First-principles data

We ran PET-OMat-S (machine-learned potential) on the Co-Ni-Cu-In compound CoNiCuIn (space group F-43m, #216) (remark: without LO-TO splitting) and found that its ω_max(Γ) is 214 cm^-1.
When CsSe2O6 (space group Fd-3m) is calculated with PBE (remark: without LO-TO splitting), the ω_max(Γ) is 509 cm^-1.
We ran PBEsol on indium gallium aluminum arsenide (In4GaAlAs6) (space group P3m1, #156) (remark: without LO-TO splitting) and found that its ω_max(Γ) is 349 cm^-1.
When purple gold (Al2Au) (uniaxial strain ε = -0.75% along [001]) is calculated with PBE (remark: without LO-TO splitting), the ω_max(Γ) is 262 cm^-1.
We ran PET-MAD-S 1.6 (machine-learned potential) on the Ru-Rh compound Ru3Rh (space group Pm-3m, #221) (under biaxial strain of +2% in the (110) plane) (remark: without LO-TO splitting) and found that its ω_max(Γ) is 190 cm^-1.
When B2 LiPd (+2% (001) biaxial strain, out-of-plane dimension fixed) is calculated with r²SCAN (remark: without LO-TO splitting), the ω_max(Γ) is 363 cm^-1.
When ordered Hg0.5Zn0.5S (space group P3m1, #156) (cell parameters taken from HgZnSe2) is calculated with Stillinger-Weber (force field) (remark: without LO-TO splitting), the ω_max(Γ) is 386 cm^-1.
When ordered Ge0.5Si2.5N4 (space group I-4, #82) (under biaxial strain of +1.5% in the (100) plane) is calculated with r²SCAN (remark: without LO-TO splitting), the ω_max(Γ) is 939 cm^-1.
When ordered InSe0.5S0.5 (space group P-6m2, #187) (under biaxial strain of +3% in the (0001) plane) is calculated with PET-MAD-S 1.6+D3(BJ) (machine-learned potential) (remark: without LO-TO splitting), the ω_max(Γ) is 262 cm^-1.
When a two-dimensional crystal of zirconium sulfide (ZrS2) (uniaxial Δa/a_0 = -0.75%, with a the shortest lattice vector) is calculated with PBE (remark: without LO-TO splitting), the ω_max(Γ) is 336 cm^-1.
When magnesium zinc oxide (Mg2ZnO3) (space group Immm, #71) (under biaxial strain of +4.5% in the (001) plane) is calculated with PBEsol (remark: without LO-TO splitting), the ω_max(Γ) is 464 cm^-1.
We ran LDA on sodium thallium selenide (NaTlSe2) (space group I-4m2, #119) (remark: without LO-TO splitting) and found that its ω_max(Γ) is 241 cm^-1.
We ran PET-OMat-S (machine-learned potential) on Ga2InBSb4 (space group P3m1, #156) (remark: without LO-TO splitting) and found that its ω_max(Γ) is 494 cm^-1.
We ran PET-MAD-S 1.6 (machine-learned potential) on ordered In0.5Al0.5P (space group P-4m2, #115) (under biaxial strain of +1.6% in the (001) plane) (remark: without LO-TO splitting) and found that its ω_max(Γ) is 398 cm^-1.
We ran PBE on tetragonal SrHfO3 (space group I4/mcm) (remark: without LO-TO splitting) and found that its ω_max(Γ) is 803 cm^-1.
When LiH (Fm-3m) is measured, the highest zone-centre phonon is 590.4 cm⁻¹ (zone-centre TO phonon). We ran PBEsol on NaCl-type LiH (remark: without LO-TO splitting) and found that its ω_max(Γ) is 629 cm^-1.